isotropic Eliashberg theory in r2SCAN gives TiNb2B (space group Pmmn) (spin-orbit: if heavy) an isotropic Eliashberg Tc of 9.8 K.

isotropic Eliashberg theory in r2SCAN predicts that ScC (space group P-62m) has an isotropic Eliashberg Tc of 0.3 K.

When TiC (Fm-3m) is measured, the superconducting temperature is 1.15 K. isotropic Eliashberg theory in r2SCAN predicts that cubic TiC has an isotropic Eliashberg Tc of 0.0 K.

isotropic Eliashberg theory in r2SCAN gives ScTi4N5 (space group Immm) an isotropic Eliashberg Tc of 8.4 K.

Eliashberg theory (on r2SCAN's linear response, with PBEsol's spin-orbit correction) predicts that Ta3Nb3Sn2 (space group R32) (spin-orbit: if heavy) has an isotropic Eliashberg Tc of 22.0 K, a Tc (anisotropic Eliashberg, r2SCAN, any SOC correction included) of 20.9 K, a λep of 2.08, an ω_log (r2SCAN, with any SOC correction) of 11.4 meV, a r2SCAN electronic specific heat coefficient γ, including any spin-orbit correction of 89.64 mJ/(mol K²) and a clean-limit London penetration depth (r2SCAN, with any spin-orbit correction) of 103 nm.

isotropic Eliashberg theory in r2SCAN gives HfZrN2 (space group R-3m) an isotropic Eliashberg Tc of 12.7 K.

Experiment gives ScS (Fm-3m) a superconducting temperature of 4.8 K (by specific heat, on a polycrystal). isotropic Eliashberg theory in r2SCAN gives rock-salt ScS (space group Fm-3m) (spin-orbit: if heavy) an isotropic Eliashberg Tc of 8.5 K.

isotropic Eliashberg theory in r2SCAN predicts that TiV2C3 (space group P21/m) (spin-orbit: if heavy) has an isotropic Eliashberg Tc of 8.0 K.

isotropic Eliashberg theory in PBEsol gives rock-salt InSe (space group Fm-3m) an isotropic Eliashberg Tc of 7.3 K.

isotropic Eliashberg theory in r2SCAN predicts that Zr5C4N (space group R-3m) has an isotropic Eliashberg Tc of 0.4 K.

Experiment gives LaRhSi (P213) a superconducting temperature of 4.35 K (cubic). isotropic Eliashberg theory in PBEsol predicts that LaRhSi (space group P213) has an isotropic Eliashberg Tc of 0.0 K.